Calculated properties

Q: What does MS1 give for monoclinic SnSi6C3Ge4 (No. 8) (remark: doubtful: it includes the strain energy of another functional's geometry)?
A: The enthalpy of formation is 0.25 eV atom⁻¹.

Task: estimate the r2SCAN result for trigonal LaHfSbO6 (No. 149) ((11-20) in-plane biaxial strain of +1%).
Answer: calculated band gap 4.04 eV

Q: What does EAM (force field) give for Zr4Co (Ibam)?
A: The bulk modulus K is 111 GPa.

Q: What does PET-MAD-S 1.6 (machine-learned potential) give for Li2InAlS2TeSe (P1)?
A: The cell volume per atom is 24.5 Å^3/atom.

Q: What does AM05 give for wolframite-type magnesium molybdate (No. 13)?
A: The m_e* is 1.67 m0.

Task: estimate the optB88-vdW result for rhombohedral VPt2Al4 (No. 166) (remark: not the ground state).
Answer: magnetization M 0.00 μB/atom

Q: What does GW (G0W0 from HSE06) give for tetragonal La4Cu4O4SSe3 (No. 99) (+1.6% uniaxial strain parallel to [110])?
A: The calculated lowest direct bandgap is 2.760 eV.

Q: What does HSE06 give for rhombohedral SrAsH (No. 160) ((0001) in-plane biaxial strain of -0.75%)?
A: The calculated band gap is 1.30 eV.

Q: What does PBEsol give for tetragonal Rb2SnBr2I2 (No. 139)?
A: The hole conductivity effective mass (directional harmonic mean) is 0.131 m0, the shear modulus (VRH average) is 5.74 GPa, the aggregate Young's modulus Y (VRH) is 15.25 GPa, the single-crystal elastic constant C11 is 38.61 GPa and the single-crystal elastic constant C12 is 4.63 GPa.

Q: What does optB88-vdW give for Ca3BiClBr2 (P4/mmm)?
A: The enthalpy of formation is -2.02 eV atom⁻¹.

Q: What does r2SCAN give for ScAsSb (P4/nmm)?
A: The enthalpy of formation is -0.64 eV atom⁻¹.

Q: What does DD-RSH-CAM give for orthorhombic yttria (No. 61) (at the lattice parameters of In2O3)?
A: The calculated lowest direct bandgap is 7.864 eV.
In the lab, unstrained Y2O3 (Ia-3) shows a band gap of 5.5 eV.

Task: estimate the PBEsol result for tetragonal Ti4NbCo5 (No. 123) (under 4 GPa).
Answer: electron spin polarization in an energy window around E_F 11.33 %

Task: estimate the MS1 result for orthorhombic Cd3MnS3Se (No. 38) (biaxially strained by +2% in the (001) plane, cell otherwise fixed).
Answer: highest spin magnetic moment among all atomic sites 4.449 μB

Q: What does r2SCAN+D3(BJ) give for C5H8N4O4 (Cc) (at 2 GPa) (remark: doubtful: two programs disagree under rVV10)?
A: The unit-cell parameter a is 15.75 angstrom.
Experiment gives C5H8N4O4 (Cc) a = 16.047, b = 5.028, c = 10.388 Å (single crystal, 100 K, single-crystal X-ray diffraction, on the paper's own axes).

Q: What does PBEsol give for tetragonal Zr4MoN4 (No. 87) ((001) in-plane biaxial strain of +1.5%)?
A: The cell volume per atom is 12.8 Å^3/atom.

Task: estimate the PBEsol result for In3Al2B2N7 (I4mm) (at 9 GPa).
Answer: DOS within ~0.4 eV of E_F 0.092 states/eV per atom

Task: estimate the r2SCAN+rVV10 result for C14 TiCr2 (No. 194).
Answer: calculated band gap 0.00 eV

Q: What does revTPSS give for tetragonal Mg3NbAu4 (No. 123) ((001) in-plane biaxial strain of +1%) (remark: doubtful: the k-mesh, or the interpolation on it, may be too coarse)?
A: The DOS within ~0.2 eV of E_F is 0.418 states/eV per atom.

Task: estimate the N12 result for monoclinic PbGe3Si14C2 (No. 6) ((100) in-plane biaxial strain of +2%).
Answer: strain energy 9.747 meV per atom and average in-plane normal stress (+ tensile, − compressive) 4.154 GPa

Q: What does HSE06 give for NaAuTe2 (C2/m) (-1% biaxial strain in the (001) plane)?
A: The DOS within ~0.2 eV of E_F is 0.138 states/eV per atom.

Task: estimate the PBEsol result for hexagonal Zr2PtPdGa2 (No. 187).
Answer: cell volume per atom 16.6 Å^3/atom

Task: estimate the r2SCAN+rVV10 result for Ta11NbCr4 (Pm-3m).
Answer: DOS within ~0.4 eV of E_F 1.187 states/eV per atom

Task: estimate the PBEsol result for Zr4Ti2VBi (Amm2).
Answer: θ_D from elastic constants 263.6 K